Computed values

When AlPt₂Cu (P3m1) (at 10 GPa) is calculated with DFT (r2SCAN), the theoretical bandgap energy is 0.00 eV. We ran DFT-PBEsol on ScInO3 (P63/mmc) and found that its theoretical bandgap energy is 2.06 eV. When TiW₂HfO₈ (Pmmm) (-2.4% biaxial strain parallel to (010)) is calculated with DFT (r2SCAN), the theoretical bandgap energy is 0.00 eV. When Lu2TaNbO8 (Immm) is calculated with DFT (r2SCAN), the theoretical bandgap energy is 2.79 eV. When InBSb₂ (P4̄m2) (+3% [001] uniaxial strain) is calculated with DFT-PBE, the theoretical bandgap energy is 0.00 eV. We ran GW (G₀W₀@PBE) on PbScPBr₂ (P6̄m2) and found that its theoretical bandgap energy is 1.61 eV. We ran DFT-PBE on ordered TiSi₀.₅Ge₀.₅ (C2/m) (+1% biaxial strain parallel to (001)) and found that its theoretical bandgap energy is 0.00 eV. When cubic barium ruthenium trioxide (at 6 GPa) is calculated with HSEsol, the theoretical bandgap energy is 0.00 eV. When WSnNa₂O₆ (R3̄) is calculated with mBJ, the theoretical bandgap energy is 3.73 eV. When rock-salt indium mononitride (Fm3̄m) (fixed ScN cell) is calculated with DFT (LDA), the theoretical bandgap energy is 1.02 eV. As measured, unstrained InN (P63mc) has a band gap of 0.7 eV (photoluminescence). When Co₈Mo₃Ti (P4̄m2) is calculated with DFT (r2SCAN), the theoretical bandgap energy is 0.00 eV. When GaAlO3 (R32) is calculated with PBE0, the theoretical bandgap energy is 6.31 eV. In the lab, GaAlO3 (alloy, R-3c) shows a band gap of 6.45 eV (film, XPS energy-loss onset). We ran HSE06@PBE on InBN₂ (Aem2) and found that its theoretical bandgap energy is 2.04 eV. When Al₅YN₆ (P3̄m1) (at 8 GPa) is calculated with DFT-PBEsol (remark: doubtful: the gap is so narrow that the bands may be crossed or inverted), the theoretical bandgap energy is 0.11 eV. When Ru4Ge3Si (R3) is calculated with hybrid DFT (HSE06) (remark: doubtful: the step to a band edge, which was taken from another method's bands, may not hold here), the theoretical bandgap energy is 0.58 eV. When Ti₃Sr₂BaO₉ (P3̄m1) is calculated with hybrid DFT (HSE06), the theoretical bandgap energy is 3.24 eV.